DFT results

1. (100) BaAlSiF surface (P4/nmm, no. 129), thickness t = 8.4 Å: r²SCAN E_surf 0.75 J/m²
2. potassium iron arsenide (KFeAs) (P4/nmm, no. 129), (100)-oriented surface, thickness t = 9.6 Å: GGA-PBEsol E_surf 0.61 J/m²
3. calcium phosphide (CaP4) (P2_1/c, no. 14), (010)-oriented surface, thickness t = 12.9 Å: vdW-DF3-opt2 IP 4.58 eV
4. Sc2GeTe4 (I-4m2), (100) surface, 5.8 Å film: GGA-PBEsol calculated min. direct gap 1.133 eV
5. Ca2MgZnN (P4/mmm): HSE calculated band gap 0.00 eV
6. NaReO4 (I41/a), (001) surface, 5.8 Å film: GGA-PBEsol E_surf 0.18 J/m²
7. gold cadmium oxide (Au2CdO4) (I4_1/a, no. 88): r²SCAN volume 12.8 Å³/atom
8. D019 WIr3 (P6_3/mmc, no. 194), cadmium substituting for tungsten, site fraction 1/6: HSE density of states N(E) averaged over approximately E_F ± 0.4 eV 0.315 states/eV per atom
9. (001) ordered CaIrGa0.5Al0.5 surface (C2/c, no. 15), thickness t = 8.3 Å: r²SCAN mean nearest-neighbour distance 2.636 Å, z_max − z_min of the slab's atomic positions 6.376 Å, shortest interatomic distance 2.412 Å
10. scandium iridium boride (Sc2Ir6B) (Fm-3m, no. 225): r2SCAN+rVV10 density of states N(E) averaged over approximately E_F ± 0.4 eV 0.452 states/eV per atom
11. Hf3CrAl2C2 (P3m1): r²SCAN spin polarization around the Fermi energy 12.58 %, largest on-site spin moment 2.134 Bohr magnetons
12. intermetallic La2ScZn (P4mm, no. 99): GGA-PBEsol density of states N(E) averaged over approximately E_F ± 0.4 eV 1.188 states/eV per atom
13. Bi5SbS4Te5 (Cm, no. 8), two-dimensional (2D) nanosheet, 2-layer-thick film: rVV10 electron band mass 0.10 m_0
14. intermetallic TiMn2Pt (P4/mmm, no. 123), molybdenum substituting for titanium, site fraction 1/8: GGA-PBEsol substitution energy E_sub 0.83 eV
15. SnGe3PbC5 (R3m): HSE density of states N(E) averaged over approximately E_F ± 0.4 eV 0.187 states/eV per atom
16. Ca2Au3Ga4Al (C222), Ge substituting for Ga (site 2 of 3), 1 in 12: r²SCAN substitution energy E_sub 0.41 eV
17. intermetallic HfRh2Cu (P4/mmm, no. 123), neutral hafnium antisite on the copper site, 32 atoms per supercell, pure elements as reference: r²SCAN E_form -1.29 eV
18. D03 Cu3Al: LDA density of states N(E) averaged over approximately E_F ± 0.4 eV 0.268 states/eV per atom
19. (10-10) intermetallic RhPt2Ga2 surface (P-3m1, no. 164), thickness t = 10.7 Å: r²SCAN calculated band gap 0.00 eV
20. BaBiO3 (P-1): optB86b-vdW density of states N(E) averaged over approximately E_F ± 0.4 eV 0.065 states/eV per atom
21. ordered CuTa0.5Nb1.5Sb3 (Fmm2, no. 42): PET-OMAD-S (machine-learned potential) volume 19.3 Å³/atom
22. Bi3AsS3 (P21/m), (010) surface, 10.3 Å film: HSE calculated min. direct gap 0.530 eV
23. V5GaAl2, (100) film, about 9 Å thick ({110} on the underlying tetragonal axes), with In for the outermost Al: GGA-PBEsol mean nearest-neighbour distance 2.563 Å, thickness d from the bottommost to the topmost atom 8.181 Å, d_NN between a substituted site and the rest of the film 2.831 Å
24. CrPtNi3 (C2/m), (100) surface, 6.3 Å film: HISS calculated band gap 0.00 eV
25. niobium carbide (Nb3C2) (R-3c, no. 167), (0001)-oriented surface, thickness t = 7.5 Å: GGA-PBEsol vacuum work function 4.72 eV
26. calcium platinum germanide (CaPtGe) (P31m, no. 157), neutral calcium antisite on the platinum site (next to 6 Ca and 3 Ge), 27 atoms per supercell, pure elements as reference: r2SCAN+SOC E_form 3.05 eV
27. ZrMn6Sn6 (P6/mmm): optB86b-vdW density of states N(E) averaged over approximately E_F ± 0.4 eV 0.579 states/eV per atom, spin polarization around the Fermi energy -0.30 %, largest on-site spin moment 2.228 Bohr magnetons [measured: ordered moment 2.11 μB (powder, for Mn, 2 K, neutron diffraction)]
28. Ga4NP3 (Pmm2, no. 25), germanium substituting for phosphorus (site 1 of 2), site fraction 1/12: GGA-PBEsol density of states N(E) averaged over approximately E_F ± 0.4 eV 0.137 states/eV per atom
29. titanium indium gallium selenide (Ti6InGaSe) (F-43m, no. 216): WC (remark: doubtful: it includes the strain energy of another functional's geometry) mixing enthalpy with respect to Fm-3m Ti6Ga2Se and Fm-3m Ti6In2Se 5.238 meV atom⁻¹
30. yttrium indium gallium nitride (YInGa4N6) (Cm, no. 8), carbon substituting for nitrogen (site 3 of 4), 16.7% C doping: GGA-PBEsol lattice constant a 5.864 Å, unit cell dimension b 10.21 Å, c lattice constant 5.223 Å, average nearest-neighbor distance at the 4-coordinate dopant site 2.186 Å, volume change per atom 1.371 %
31. InAl4P3Sb2 (R3m), (11-20) surface, 8.2 Å film: r²SCAN electron affinity χ 4.08 eV
32. vanadium ruthenium germanide (V12RuGe3) (Pmmm, no. 47), neutral vanadium antisite on the germanium site (site 1 of 2), 32-atom supercell: GGA-PBEsol density of states N(E) averaged over approximately E_F ± 0.4 eV 0.955 states/eV per atom